First-principles data

Q: What does PET-OMAD-S (machine-learned potential) give for As2Se5 (diarsenic pentaselenide) (Fdd2, no. 43)?
A: The formation enthalpy is 0.02 eV per atom.

Task: estimate the GGA-PBEsol result for RbCuMnS2 (I-4m2, no. 119) (biaxial ε∥ = -1%, (100) plane).
Answer: average volume per atom 19.9 Å³/atom

Q: What does GGA-PBE give for wurtzite aluminium antimonide (biaxial ε∥ = +0.5%, (11-20) plane) (remark: without LO-TO splitting)?
A: The highest optical phonon frequency at Γ is 308 cm⁻¹.
As measured, unstrained AlSb (F-43m) has a highest zone-centre phonon of 319 cm⁻¹ (infrared reststrahlen reflectivity).

Task: estimate the GGA-PBEsol result for Ruddlesden-Popper Sr2MnO4 (-1% uniaxial deformation along [110]).
Answer: magnetization M 0.00 μB/atom

Q: What does r²SCAN give for Pt3GeSi (Cmcm, no. 63) (ε_biax = -3% in the (001) plane, all other strains zero)?
A: The average nearest-neighbor distance ⟨dNN⟩ is 2.478 Å, the minimum distance from Ge to its nearest neighbors is 2.489 Å and the distance from Ge to its farthest first-shell neighbor is 2.547 Å.

Task: estimate the r²SCAN result for MgSe2 (P63/mmc, no. 194).
Answer: mass per unit volume 4.083 g/cm³, average nearest-neighbor distance ⟨dNN⟩ 2.495 Å, unit-cell parameter a 4.167 Å, c lattice constant 9.858 Å and mean first-shell distance at the Se site 2.382 Å

Task: estimate the PBE+D3(BJ) result for ordered MoSe0.5Te1.5 (P3m1, no. 156).
Answer: average volume per atom 23.0 Å³/atom

Task: estimate the PBE+U result for NiAsVO5 (C2/c, no. 15).
Answer: magnetization M 0.50 μB/atom

Q: What does vdW-DF2 give for LuTaO4 (lutetium orthotantalate) (I-4m2, no. 119)?
A: The hole effective mass (harmonic mean over directions) is 2.872 mₑ.

Q: What does GGA-PBEsol give for ZnCdNF (P3m1, no. 156) (under an applied pressure of 5 GPa)?
A: The unit-cell parameter a is 3.844 Å, the c lattice constant is 4.350 Å, the mass per unit volume is 6.289 g/cm³, the average nearest-neighbor distance ⟨dNN⟩ is 2.174 Å and the mean first-shell distance at the Zn site is 2.174 Å.

Task: estimate the GGA-PBEsol result for HfTaMoC3 (P-3m1) (at 20 GPa).
Answer: density of states within about 0.4 eV of the Fermi energy 0.326 states/eV per atom

Q: What does rigid-ion Morse (force field) give for MgSn2O5 (Cmcm, no. 63) (under an applied pressure of 5 GPa)?
A: The average volume per atom is 12.6 Å³/atom.

Q: What does PET-OMat-S (machine-learned potential) give for ordered EuS0.5Te0.5 (P4/mmm, no. 123)?
A: The formation enthalpy is -1.84 eV per atom.

Task: estimate the PW91 result for Na2Mg2CS (P4mm, no. 99) (biaxial ε∥ = -1.5%, (001) plane).
Answer: electron effective mass m* 0.18 mₑ

Q: What does PET-OMAD-S (machine-learned potential) give for AlSn (P-6m2) (-4.5% uniaxial strain along [0001])?
A: The strain-induced change in total energy is 17.27 meV/atom and the uniaxial stress (tension positive) is -5.207 GPa.

Task: estimate the SevenNet-l3i5 (machine-learned potential) result for FePt3B2 (Fmm2, no. 42) (remark: doubtful: it relaxed to a cell whose proportions differ from the given one's by over 8%).
Answer: lowest optical-branch frequency at the BZ center (negative for an imaginary mode) -84.55 cm⁻¹

Q: What does SevenNet-l3i5 (machine-learned potential) give for Ca2SnTeO6 (C2/m, no. 12) (biaxial ε∥ = +1.5%, (001) plane)?
A: The strain-induced change in total energy is 3.616 meV/atom and the mean in-plane stress σ∥ (positive = tensile) is 2.804 GPa.

Task: estimate the r2SCAN+rVV10 result for Al5Co3 (Im-3m, no. 229).
Answer: magnetization M 0.23 μB/atom

Q: What does rev-vdW-DF2 give for MnBiTe3 (C2/m, no. 12)?
A: The highest spin magnetic moment among all atomic sites is 2.919 Bohr magnetons.

Task: estimate the HSEsol result for GaB3N2As2 (Pmm2, no. 25).
Answer: calculated VBM–CBM gap 0.87 eV

Task: estimate the SevenNet-l3i5 (machine-learned potential) result for In2GaAlSe6 (R3, no. 146).
Answer: bulk modulus K 60 GPa

Q: What does LDA give for Ru (Fm-3m)?
A: The average volume per atom is 13.1 Å³/atom.
In the lab, Ru (P63/mmc) shows a volume of 13.57 Å³/atom (diffraction).

Q: What does GGA-PBE give for LiZnF3 (Cmcm, no. 63) (remark: doubtful)?
A: The hole effective mass (harmonic mean over directions) is 2.323 mₑ.

Task: estimate the GW (G₀W₀@LDA) result for rock-salt zinc monoxide (biaxial ε∥ = +1.6%, (001) plane).
Answer: calculated smallest valence-to-conduction band gap at the same k-point 3.620 eV
Experimentally, unstrained ZnO (P63mc) has a band gap of 3.4 eV.

Q: What does PET-MAD-S 1.6 (machine-learned potential) give for γ-copper monoiodide (biaxial ε∥ = -2%, (111) plane)?
A: The average volume per atom is 26.5 Å³/atom.
In the lab, unstrained CuI (F-43m) shows a volume of 27.74 Å³/atom (diffraction).

Q: What does GGA-PBE give for YGaAl2O6 (R3) (R3 order with 100% unlike pairs)?
A: The unit-cell parameter a is 5.152 Å, the c lattice constant is 13.49 Å, the mass per unit volume is 4.957 g/cm³ and the average nearest-neighbor distance ⟨dNN⟩ is 1.950 Å.

Q: What does r²SCAN give for NbH (niobium monohydride) (I4/mmm, no. 139) (ε_biax = +1.5% in the (001) plane, all other strains zero)?
A: The average nearest-neighbor distance ⟨dNN⟩ is 1.956 Å, the minimum distance from H to its nearest neighbors is 1.956 Å and the distance from H to its farthest first-shell neighbor is 1.956 Å.

Task: estimate the GGA-PBE result for CoPt (Pm-3m, no. 221) (lattice parameters set to CoTi values).
Answer: magnetization M 1.14 μB/atom
When unstrained CoPt (CuAu type, P4/mmm) is measured, the saturation moment per atom is 1 μB (0 K, ordered state).

Q: What does GGA-PBEsol give for Fe2CoNi (P2/m, no. 10)?
A: The magnetization M is 1.86 μB/atom.

Q: What does PET-OMat-S (machine-learned potential) give for dhcp palladium (biaxial ε∥ = +2%, (0001) plane)?
A: The lowest optical-branch frequency at the BZ center (negative for an imaginary mode) is 57.56 cm⁻¹.

Q: What does GFN1-xTB (tight binding) give for AlB3N3As (P3m1, no. 156)?
A: The average volume per atom is 11.3 Å³/atom.

Q: What does GGA-PBEsol give for Ca3In (Fm-3m, no. 225)?
A: The unit-cell parameter a is 7.929 Å, the mass per unit volume is 3.132 g/cm³, the average nearest-neighbor distance ⟨dNN⟩ is 3.433 Å, the minimum distance from In to its nearest neighbors is 3.433 Å and the distance from In to its farthest first-shell neighbor is 3.433 Å.
As measured, Ca3In (Fm-3m) has a = 7.86 Å (Fe3Al type (D0_3)).